DFT results

When wurtzite GaN (P6₃mc) (+2% biaxial strain in the (0001) plane) is calculated with r2SCAN, the mean atomic volume is 12 Å^3/atom. When unstrained GaN (P63mc) is measured, the volume is 11.52 Å³/atom (diffraction).

We ran PBE on InAl2PAs2 (Imm2) (+2.4% biaxial strain in the (010) plane, other dimensions held) (remark: doubtful) and found that its ε∞ (isotropic average) is 10.89 and its long-wavelength index of refraction (isotropic average) is 3.299.

We ran vdW-DF2 on GeSi₂O₆ (C2) (-4.5% biaxial strain in the (001) plane, other dimensions held) and found that its electron effective mass is 0.55 m0.

When InAlP₂ (P3m1) (+0.5% biaxial strain in the (0001) plane) is calculated with PBE (remark: doubtful), the ε∞ (isotropic average) is 9.321.

We ran PBE on GeSc₂SeTe₃ (Imm2) (-0.8% uniaxial strain along [010]) and found that its elastic strain energy is 0.659 meV atom⁻¹ and its stress along the uniaxial loading direction (positive for tension) is -0.949 GPa.

We ran PBE on Pd₂IrNiGe₂ (P6̄m2) and found that its D(E) averaged from about 0.2 eV below to about 0.2 eV above EF is 0.489 states/eV per atom.

When SrCaHfZrO₆ (F4̄3m) is calculated with HSE06, the calculated Eg is 5.1 eV.

When Ni₂InSb (Fm3̄m) is calculated with PBEsol, the D(E) averaged from about 0.2 eV below to about 0.2 eV above EF is 0.524 states/eV per atom, the mean carrier speed at the Fermi energy is 4.731 10⁵ m/s, the Hill-averaged shear modulus GH is 8.87 GPa, the aggregate Young's modulus Y (VRH) is 25.99 GPa, the elastic stiffness coefficient c11 is 146.0 GPa and the elastic stiffness coefficient c12 is 113.3 GPa.

When GaAl2 (P-3m1) (+3% uniaxial strain along [0001]) is calculated with PBE (remark: without LO-TO splitting), the highest phonon wavenumber at q = 0 (without LO–TO splitting) is 233 cm^-1.

We ran r2SCAN on Bi4Ti3O12 (C2/m) (+1.6% biaxial strain in the (001) plane) and found that its calculated Eg is 2.1 eV. Experimentally, unstrained Bi4Ti3O12 (phase not stated) has a band gap of 3.1 eV.

When Ti₄InAlP₂ (P6̄m2) is calculated with MACE-MPA-0 (machine-learned potential), the elastic stiffness coefficient c44 is 89.84 GPa.

We ran PBEsol on CoAl₂B₆ (R3̄m) and found that its mean atomic volume is 8 Å^3/atom.

We ran GFN1-xTB (tight binding) on WZrSe₄ (P6̄m2) and found that its wavenumber of the lowest-lying optical phonon at the Brillouin zone centre (negative if imaginary) is 16.67 cm^-1.

When Cu₂CdSnO₄ (P3̄m1) (+1.6% biaxial strain in the (11-20) plane) is calculated with r2SCAN, the lattice parameter a is 3.435 Å, the c lattice constant is 11.73 Å, the D_calc is 5.952 g/cm^3, the nearest-neighbor distance averaged over all atoms is 1.918 Å, the distance from tin to the closest atom in its first coordination shell is 2.206 Å and the longest Sn bond length in the first coordination shell is 2.236 Å.

When YScSi₂O₇ (C2) (+2% biaxial strain in the (001) plane, other dimensions held) is calculated with CHGNet 0.3.0 (machine-learned potential), the elastic strain energy is 9.129 meV atom⁻¹ and the mean biaxial stress (tension positive) is 5.630 GPa.

When CsYSn₂O₆ (P4/mmm) is calculated with PET-OMat-S (machine-learned potential), the elastic stiffness coefficient c44 is 74.16 GPa, the Poisson's ratio (Hill) is 0.253, the polycrystalline longitudinal sound velocity is 6.119 km s⁻¹, the speed of sound (shear waves, polycrystal) is 3.518 km s⁻¹ and the Debye temperature from elastic constants is 482.1 K.

We ran r²SCAN+SOC on Ga₁₃Ge₂ (R3̄m) and found that its mean atomic volume is 23 Å^3/atom.

When L12 Fe3Pd (Pm-3m) is calculated with r²SCAN+rVV10, the D(E) averaged from about 0.2 eV below to about 0.2 eV above EF is 0.956 states/eV per atom, the electron spin polarization in an energy window around EF is -74.33 % and the maximum spin magnetic moment on a single atom is 2.957 μ_B.

When NbZrC (P3m1) is calculated with SevenNet-l3i5 (machine-learned potential), the heat of formation is -0.6 eV/atom.

We ran PBEsol on Ba2Pt5Pd5 (Cmmm) and found that its heat of formation is -0.4 eV/atom.

When KSbO3 (R-3) (+6.75% shear strain between [0001] and [11-20]) is calculated with PBE (remark: doubtful), the direction-averaged hole mass mh (harmonic mean) is 3.785 m0.

We ran PBEsol on an atomically thin sheet of BiSb₃Se₂Te₄ (-0.5% uniaxial strain along a shortest lattice vector) and found that its elastic strain energy is 0.157 meV atom⁻¹ and its uniaxial stress as force per unit width (positive for tension) is -0.322 N/m.

We ran vdW-DF-cx on Pb₂ZrSnO₆ (P4/mmm) and found that its calculated Eg is 2.4 eV.

We ran PBEsol on Mg₄AlSb (R3̄m) and found that its mean atomic volume is 25 Å^3/atom.